Computed values

At the HSE level, Cd5S2SeTe2 (space group Cm) shows a lattice parameter along the a axis of 14.55 Å, a cell parameter along the b axis of 4.391 Å and a lattice constant c of 10.75 Å.
According to MACE-MPA-0 (machine-learned potential), RuCoCuAl (space group F-43m) has an arithmetic mean of the Voigt and Reuss shear moduli of 68.69 GPa, a Young's modulus E in the Hill approximation of 182.6 GPa, an elastic tensor component C11 of 222.0 GPa, an elastic tensor component C12 of 156.5 GPa, an elastic tensor component C44 of 112.2 GPa and a Voigt-Reuss-Hill Poisson ratio ν_VRH of 0.329.
At the DFT-LDA level, a nanosheet of H2P2ZrO6 (space group P-3) (1-layer) shows an electron affinity of 2.35 eV.
According to GGA-PBEsol, the (0001) face of Ag3Zn3In (space group P63/m) (d_slab = 11.6 Å) has a calculated bandgap energy of 0.00 eV.
According to HSE, a Sn(Al) center (next to 3 As and 1 Sb) in Ga2Al3As2Sb3 (space group R3m) (1-in-12 replacement) has an energy of substitution of 1.39 eV.
At the PET-OMat-S (machine-learned potential) level, the (110) face of MnSn4Te5 (space group I4) (d_slab = 6.9 Å) (remark: not the ground state) shows a surface formation energy of 0.16 J m⁻².
According to DFT-LDA, Hf3Ga3AlTl5 (space group F222) (remark: doubtful: it includes the strain energy of another functional's geometry) has a formation energy of -0.03 eV per atom.
According to HISS, the (100) face of MgGa2Al2 (space group I4/mmm) (d_slab = 10.3 Å) (remark: doubtful: it includes the strain energy of another functional's geometry) has a surface formation energy of 0.85 J m⁻².
At the DFT-LDA level, Mg2PbSe2Te (space group Cmc21) shows a volume per atom of 30.8 Å3/atom.
According to GGA-PBEsol, a Ga(i) (q = 0) center in HfCo2Ga (space group P63/mmc) (32-atom supercell, referenced to the pure elements) has a formation energy E_f of -0.64 eV.
According to HSE, a neutral S vacancy (site 4 of 5) in Pb4Cd3S5Te2 (space group P1) (28-atom cell, from the pure elements) (remark: doubtful: it includes the strain energy of another functional's geometry) has a formation energy E_f of 2.06 eV.
At the GGA-PBEsol level, a Sb(S) center (site 1 of 3) in AgCu2PS4 (space group Pmn21) (1-in-16 replacement) (remark: doubtful) shows a net magnetic moment of the simulation cell (spin only) of 0.482 Bohr magnetons and a maximum local spin moment of 0.077 Bohr magnetons.
At the PET-OMat-S (machine-learned potential) level, Ag9Cu (space group Pmmm) shows an arithmetic mean of the Voigt and Reuss shear moduli of 20.60 GPa, a Young's modulus E in the Hill approximation of 57.38 GPa, a Voigt-Reuss-Hill Poisson ratio ν_VRH of 0.393, a polycrystalline P-wave velocity of 3.425 km s⁻¹, a polycrystalline transverse sound velocity of 1.439 km s⁻¹ and a Debye temperature from elastic constants of 187.4 K.
At the BEEF-vdW level, KAg2FeV2O8 (space group P-3) (remark: not the ground state) shows a maximum local spin moment of 3.953 Bohr magnetons. When it is measured, the ordered moment is 3 μB (for Fe, 1.5 K, neutron powder diffraction).
According to HSE, a v(Ir) (q = 0) center (site 1 of 2) in Ir2Ni (space group Pnma) (24-atom simulation cell, Ir-rich chemical potentials) (remark: doubtful: it includes the strain energy of another functional's geometry) has a formation energy E_f of 1.78 eV.
At the HSE level, a nanosheet of niobium(IV) telluride shows a calculated bandgap energy of 0.00 eV.